We ran MS2 on IrCu (space group P4/mmm) (remark: doubtful: it includes the strain energy of another functional's geometry) and found that its formation energy from the elements is 0.28 eV atom⁻¹.
When LaCu2 (space group P6/mmm) is calculated with PBE, the formation energy from the elements is -0.22 eV atom⁻¹.
When GaAlSb2 (space group R-3m) is calculated with PBEsol, the formation energy from the elements is 0.03 eV atom⁻¹.
We ran PBE on W3Ag (space group Cmmm) and found that its formation energy from the elements is 0.33 eV atom⁻¹.
When ZnCu (space group Pmma) is calculated with SevenNet-0 (machine-learned potential), the formation energy from the elements is -0.09 eV atom⁻¹. When ZnCu (Pm-3m) is measured, the formation enthalpy is -23.9 kJ/mol.
We ran LDA on HfGeO4 (space group Cmmm) (remark: doubtful: it includes the strain energy of another functional's geometry) and found that its formation energy from the elements is -2.86 eV atom⁻¹.
We ran PET-OMat-S (machine-learned potential) on TiNbAl2 (space group I4/mmm) and found that its formation energy from the elements is -0.39 eV atom⁻¹.
We ran PBEsol+D3(BJ) on GaBP2 (space group P3m1) and found that its formation energy from the elements is -0.10 eV atom⁻¹.
We ran SevenNet-0 (machine-learned potential) on TiB (space group Pnma) and found that its formation energy from the elements is -0.90 eV atom⁻¹. In experiments on it, the formation enthalpy is -160.25 kJ/mol (298 K).
We ran PBE on Ti2TaRu3 (space group P4/mmm) (remark: doubtful: it includes the strain energy of another functional's geometry) and found that its formation energy from the elements is -0.61 eV atom⁻¹.
When Ti2HfC3 (space group I4/mmm) is calculated with PBEsol, the formation energy from the elements is -0.90 eV atom⁻¹.
When HfZrCN (space group P4/mmm) is calculated with r2SCAN, the formation energy from the elements is -1.56 eV atom⁻¹.
We ran PBEsol on ZrMoN2 (space group P-6m2) and found that its formation energy from the elements is -1.04 eV atom⁻¹.
We ran PBEsol on K2Mg2SbP (space group Imma) and found that its formation energy from the elements is -0.61 eV atom⁻¹.
We ran r²SCAN+SOC on TiTa2NbC4 (space group I-4m2) (remark: doubtful: it includes the strain energy of another functional's geometry) and found that its formation energy from the elements is -0.85 eV atom⁻¹.
When ScInN2 (space group R-3m) is calculated with SCAN, the formation energy from the elements is -1.04 eV atom⁻¹.
When A15 Mo3Si is calculated with PBEsol, the formation energy from the elements is -0.37 eV atom⁻¹. Experimentally, Mo3Si (Pm-3n) has a formation enthalpy of -116.4 kJ/mol (298 K, Knudsen effusion).
We ran LDA on Pd2In3 (space group P-3m1) and found that its formation energy from the elements is -0.53 eV atom⁻¹. In experiments on it, the formation enthalpy is -285 kJ/mol, or -0.5908 eV/atom (300 K, high-temperature direct drop calorimetry).
When Al2SbP (space group R-3m) is calculated with r2SCAN, the formation energy from the elements is -0.15 eV atom⁻¹.
When SrAl2Ge2 (space group P-3m1) is calculated with RPBE (remark: doubtful: it includes the strain energy of another functional's geometry), the formation energy from the elements is -0.35 eV atom⁻¹.
We ran vdW-DF-cx on laurite (RuS2) (remark: doubtful: it includes the strain energy of another functional's geometry) and found that its formation energy from the elements is -0.85 eV atom⁻¹. When it is measured, the formation enthalpy is -206 kJ/mol, or -0.7117 eV/atom (298 K).
When B2AlPSb2 (space group I-4m2) is calculated with rSCAN (remark: doubtful: it includes the strain energy of another functional's geometry), the formation energy from the elements is 0.25 eV atom⁻¹.
We ran PBE on HfMoC (space group P3m1) (remark: doubtful: it includes the strain energy of another functional's geometry) and found that its formation energy from the elements is -0.45 eV atom⁻¹.
We ran SevenNet-0 (machine-learned potential) on TiSe2 (space group I41/amd) and found that its formation energy from the elements is -1.00 eV atom⁻¹.